{"compound": "CuInW2O8", "space_group": "C2/c", "system": "-1% biaxial strain in the (001) plane", "experimental value": "unstrained CuInW2O8 (C2/c): volume 11.68 Å³/atom (diffraction)", "method": "AM05", "mean atomic volume [Å3/atom]": 11.5}
{"compound": "aluminum fluoride AlF₃", "space_group": "Pm-3m", "system": "under biaxial strain of -3% in the (001) plane", "method": "LDA", "remark": "doubtful", "hole eff. mass (directional harmonic avg.) [m_0]": 2.132}
{"compound": "LiMg2Mn3O8", "space_group": "R3m", "system": "-2.4% biaxial strain in the (0001) plane", "method": "PBEsol", "net spin moment [μB per atom]": 0.57}
{"compound": "Mo2SSe3", "space_group": "P-6m2", "system": "-1.5% biaxial strain in the (0001) plane", "method": "GFN1-xTB (tight binding)", "remark": "doubtful: it relaxed to a cell whose proportions differ from the given one's by over 8%", "hole eff. mass (directional harmonic avg.) [m_0]": 1.549, "strain energy [meV atom⁻¹]": 4.561, "mean in-plane stress σ_∥ (positive = tensile) [GPa]": -2.531}